Computed values

We ran vdW-DF3-opt1 on eulytine (Bi4Si3O12) and found that its computed widest gap near the Fermi level is 3.986 eV and its computed gap between filled and empty levels is 3.986 eV. Experiment gives it an optical gap of 4.35 eV (single crystal, transmission cut-off wavelength).
We ran r2SCAN0 on In2Ga3As3Sb2 [I-4m2] and found that its computed widest gap near the Fermi level is 1.076 eV and its computed gap between filled and empty levels is 1.076 eV.
When Sn2GeSi [I212121] is calculated with hybrid DFT (HSE06), the computed widest gap near the Fermi level is 0.383 eV and the computed gap between filled and empty levels is 0.383 eV.
We ran r2SCAN+rVV10 on In3Ga2Al3As8 [Cm] and found that its computed widest gap near the Fermi level is 0.638 eV and its computed gap between filled and empty levels is 0.638 eV.
We ran M11 on Cd2InSbO6 [R3] and found that its computed widest gap near the Fermi level is 8.336 eV and its computed gap between filled and empty levels is 8.336 eV.
When a neutral vacancy on the Mg sublattice (VMg) (site 2 of 4) in MgZnSe2 [Cm] (supercell of 32 atoms) is calculated with r2SCAN+D4, the computed widest gap near the Fermi level is 1.976 eV and the computed gap between filled and empty levels is 0.000 eV.
We ran GAM on a neutral Mn vacancy in MnO2 [Fd-3m] (24-atom cell) (remark: not the ground state) and found that its computed widest gap near the Fermi level is 0.578 eV and its computed gap between filled and empty levels is 0.000 eV. In the lab, undoped MnO2 (β, P42/mnm) shows a band gap of 0.26 eV.
When alpha-rhombohedral B is calculated with DD-r2SCANH, the computed widest gap near the Fermi level is 2.132 eV and the computed gap between filled and empty levels is 2.132 eV. In the lab, B (β-rhombohedral, R-3m) shows a band gap of 1.5 eV (approximate).
When a neutral vacancy on the N sublattice (VN) (site 1 of 8) in InGaAl2N4 [Pm] (supercell of 32 atoms) is calculated with hybrid DFT (HSE06) (remark: doubtful: the moment doesn't fit the electron count, so bands are partly filled on this k-mesh), the computed widest gap near the Fermi level is 2.551 eV, the computed gap between filled and empty levels is 0.000 eV, the net spin moment of the cell is 0.750 μB and the largest spin moment on one atom is 0.039 μB.
We ran AK13 on Rb2SnSb2 [C2/c] and found that its computed widest gap near the Fermi level is 1.521 eV and its computed gap between filled and empty levels is 1.521 eV.
We ran GW (G0W0 from r2SCAN) on chalcopyrite AgInSe2 [I-42d] and found that its computed widest gap near the Fermi level is 0.457 eV and its computed gap between filled and empty levels is 0.457 eV. As measured, it has a band gap of 1.2 eV (chalcopyrite, 298 K).
When P at the S position (PS) (next to 4 Cd) in Cd3HgS4 [P-4m2] (1 out of 16) is calculated with hybrid DFT (HSE06), the computed widest gap near the Fermi level is 1.216 eV and the computed gap between filled and empty levels is 0.000 eV.